Q: What does r²SCAN give for Ba28Al11 (space group Imm2)?
A: The volume is 45 Å³/atom.

Task: estimate the r2SCAN+U result for A-site-ordered perovskite GdCu3Mn4O12.
Answer: volume 10 Å³/atom

Q: What does r²SCAN give for Ti2Pd5Pt (space group Pbam)?
A: The volume is 15 Å³/atom.

Q: What does r2SCAN+rVV10 give for Rb2AgCdBr5 (space group Cmc21)?
A: The volume is 32 Å³/atom.

Task: estimate the r²SCAN result for ZrTi5Rh6 (space group Cmmm).
Answer: volume 15 Å³/atom

Task: estimate the r²SCAN result for La2Pd4ZnAl3 (space group P-4m2).
Answer: volume 20 Å³/atom

Q: What does r2SCAN+rVV10 give for SrZrBr6 (space group C2/m)?
A: The volume is 34 Å³/atom.

Task: estimate the r²SCAN result for BaNiZr2N4 (space group Cmcm).
Answer: volume 14 Å³/atom

Q: What does r²SCAN give for Sr2ScPd4Sn3 (space group P-4m2)?
A: The volume is 23 Å³/atom.

Q: What does r2SCAN+rVV10 give for C32H32CuN2O10 (space group P-1)?
A: The volume is 9 Å³/atom.

When Cs2U2W2O13 (P-1) is measured, the volume is 18.64 Å³/atom (298 K, diffraction).
Task: estimate the r²SCAN result for Cs2U2W2O13 (space group P-1).
Answer: volume 19 Å³/atom

Task: estimate the r²SCAN result for Mn3NiP4 (space group Pm).
Answer: volume 12 Å³/atom